With HSE06, we obtain for monoclinic IrSnSe in P2_1/c a computed band gap of 0.92 eV.
With HSE06, we obtain for monoclinic Nb4MgSr23O32 in Cm a computed band gap of 1.37 eV.
With r²SCAN, we obtain for orthorhombic Nb14Ba4O23 in Cmmm a computed band gap of 0.00 eV.
With r²SCAN, we obtain for orthorhombic PbZr3N in Cmcm a computed band gap of 0.00 eV.
Calculations on LiZnP in F-43m with HSE06 yield a computed band gap of 1.89 eV. Experimentally, it has a band gap of 2.04 eV (direct).
Calculations on Li2SrSnO4 in I-42m with HSE06 yield a computed band gap of 4.52 eV.
Calculations on cubic TaTi3C4 in Pm-3m with r²SCAN yield a computed band gap of 0.00 eV.
Calculations on trigonal BiSiTe3 in P-31m with HSE06+D3 yield a computed band gap of 0.82 eV. In the lab, BiSiTe3 (R-3) shows a band gap of 0.25 eV (infrared absorption edge).
Calculations on triclinic Al8In8Ag16TeSe31 in P1 with HSEsol yield a computed band gap of 1.49 eV.
With G0W0 with spin-orbit coupling, we obtain for monoclinic Bi4CaO9 in P2/c a computed band gap of 2.29 eV.
With r²SCAN, we obtain for Mn3Ni7 in C2/m a computed band gap of 0.00 eV.
Calculations on Ni2V4O9 in P-1 with HSE06 yield a computed band gap of 1.65 eV.
Calculations on triclinic Ba3Mg8SbP8O32 in P-1 with r²SCAN0 yield a computed band gap of 3.58 eV.
With DD-r²SCANH with spin-orbit coupling, we obtain for orthorhombic Ti3Y2O9 in Pnma a computed band gap of 4.26 eV.
With r²SCAN, we obtain for TbNi3As2 in C2/m (remark: 4f levels left out) a computed band gap of 0.00 eV.
With HSE06, we obtain for monoclinic AuCdCuSiSe2S2 in P2_1 a computed band gap of 2.41 eV.
With r²SCAN, we obtain for monoclinic ZnPd2Si in P2_1 a computed band gap of 0.00 eV.
With HSE06, we obtain for monoclinic PbP7 in P2_1/c a computed band gap of 1.34 eV.
Calculations on triclinic Ti2Sr5N6 in P-1 with r²SCAN yield a computed band gap of 1.91 eV.
With HSE06 with spin-orbit coupling, we obtain for monoclinic Bi4Pb7Se13 in C2/m a computed band gap of 0.33 eV. In experiments on it, the band gap is 0.29 eV (monoclinic).
With HSE06, we obtain for orthorhombic Ta2Sn2O7 in Cmc2_1 a computed band gap of 2.84 eV.
With DD-RSH-CAM with spin-orbit coupling, we obtain for monoclinic Bi3SbS6 in P2_1/m a computed band gap of 1.21 eV.
With HSE06, we obtain for CaFe2O4-type La2BaO4 a computed band gap of 4.57 eV.
With DD-RSH-CAM with spin-orbit coupling, we obtain for tetragonal calcium tungstate a computed band gap of 7.31 eV.
With HSE06, we obtain for MgSbF5 in P21/c a computed band gap of 5.59 eV.
Calculations on monoclinic AlZn16Mg7As16 in C2/m with B3LYP yield a computed band gap of 0.00 eV.
Calculations on monoclinic SnCdAg2Se3S in Cm with r²SCAN+rVV10 yield a computed band gap of 0.22 eV.
Calculations on orthorhombic GaLaSr2O5 in Fmmm with HSE06 yield a computed band gap of 4.99 eV.
Calculations on orthorhombic Sc32MgSr15O64 in Fmm2 with HSE06 yield a computed band gap of 4.49 eV.
Calculations on rhombohedral Cd4HgS5 in R3m with HSE06 yield a computed band gap of 1.52 eV.
With HSEsol, we obtain for monoclinic Nb7CoBa8O28 in Cm a computed band gap of 2.33 eV.
With HSE06, we obtain for Cu2GaBSe4 in I-4 a computed band gap of 2.12 eV.